Calculated properties

* rhombohedral Nb2AgC (No. 166): optB88-vdW average volume per atom 15 Å3/atom
* orthorhombic ordered BaTeSe0.5S1.5 (No. 42): HSE06 (remark: doubtful: the cell and its end members may not have kept one structure) mixing energy relative to BaTeSe2 and BaTeS2 in the P4mm structure 7.725 meV per atom
* rhombohedral ZnHOF (No. 160), relaxed from the Cm phase: DD-r2SCANH computed energy band gap 7.6 eV [experimental value: ZnHOF (Pna21): optical gap 3.6 eV (298 K, direct transition assumed in Tauc analysis, UV-Vis Tauc plot)]
* MgHg2S3 (Cmc21): PET-OMAD-S (machine-learned potential) average volume per atom 24 Å3/atom
* monoclinic InGaAlPTe3 (No. 8): vdW-DF3-opt1 formation energy -0.3 eV/atom
* hexagonal Y3Ir2CuAl3 (No. 189): PBEsol bulk modulus B 116 GPa
* tetragonal LaGe2TaO8 (No. 82): PBEsol total (electronic + ionic) dielectric constant 38
* tetragonal PdPtNi2 (No. 123): r2SCAN+SOC density of states within about 0.2 eV of the Fermi energy 1.202 states/eV per atom, maximum site-projected spin moment 0.897 μB, largest magnitude of the atomic orbital moment μL 0.119 μB
* cubic NiTaF6 (No. 225): mBEEF net magnetization 0.2 μB/atom
* orthorhombic La2ZrScGe2 (No. 71), external pressure of 2 GPa: PET-OMAD-S (machine-learned potential) average volume per atom 24 Å3/atom
* In2AlP2As (Cm): SevenNet-l3i5+D3(BJ) (machine-learned potential) bulk modulus B 62 GPa
* tetragonal SrC2 (I4/mmm), -4.5% biaxial strain in the (001) plane: r2SCAN total energy per atom referenced to zero strain 34.21 meV per atom, mean in-plane normal stress in the tension-positive convention -7.086 GPa
* cubic Co2MnIn (No. 225): RPA@PBEsol (remark: doubtful: it includes the strain energy of another functional's geometry) formation energy 0.0 eV/atom
* monoclinic Al2ScPd2 (No. 12): PBEsol lowest zone-centre optic mode frequency (negative when imaginary) 89.96 cm^-1, electron-phonon coupling strength λ 0.513, electron mean free path at 300 K 5.215 nm
* orthorhombic ordered Hg0.8Cd0.2Se0.4Te0.6 (No. 44), +1% (010) biaxial strain, out-of-plane dimension fixed: r2SCAN nearest-neighbor distance averaged over all atoms 2.781 Å, minimum first-shell coordination distance d_min of Hg 2.717 Å, maximum distance from Hg to its first-shell neighbors 2.853 Å
* cubic WRu2Zn (No. 225), external pressure of 7.5 GPa: LAK average volume per atom 14 Å3/atom
* monoclinic VTe4 (No. 15): r2SCAN+D3(BJ) density of states within about 0.4 eV of the Fermi energy 0.238 states/eV per atom, spin polarisation in the vicinity of the Fermi level -19.11 %, maximum site-projected spin moment 1.695 μB
* Fr2MnI2Cl4 (I4/mmm), -0.5% biaxial strain in the (001) plane: r2SCAN average volume per atom 35 Å3/atom
* monoclinic Zn2CdGe3As6 (No. 5): PBEsol (remark: without LO-TO splitting) top zone-centre optical mode 271 cm^-1
* 1T-TaSe2: r2SCAN-L computed energy band gap 0.0 eV [experimental value: TaSe2 (P63/mmc): band gap 0 eV (a metal, no gap)]
* tetragonal NiCu2Pt (No. 123): r2SCAN formation energy -0.1 eV/atom
* tetragonal BaCa2Zn (No. 123): HSE06 formation energy -0.1 eV/atom
* cubic GaNbO4 (No. 216): MACE-MPA-0 (machine-learned potential) lowest zone-centre optic mode frequency (negative when imaginary) -34.65 cm^-1
* orthorhombic FrK4Br5 (No. 71), uniaxial strain ∥ [010]: +2.4%: r2SCAN a-axis lattice constant 4.745 Å, unit-cell edge length b 7.062 Å, length of lattice vector c 24.08 Å, density 3.206 g cm⁻³, nearest-neighbor distance averaged over all atoms 3.314 Å, minimum first-shell coordination distance d_min of Fr 3.531 Å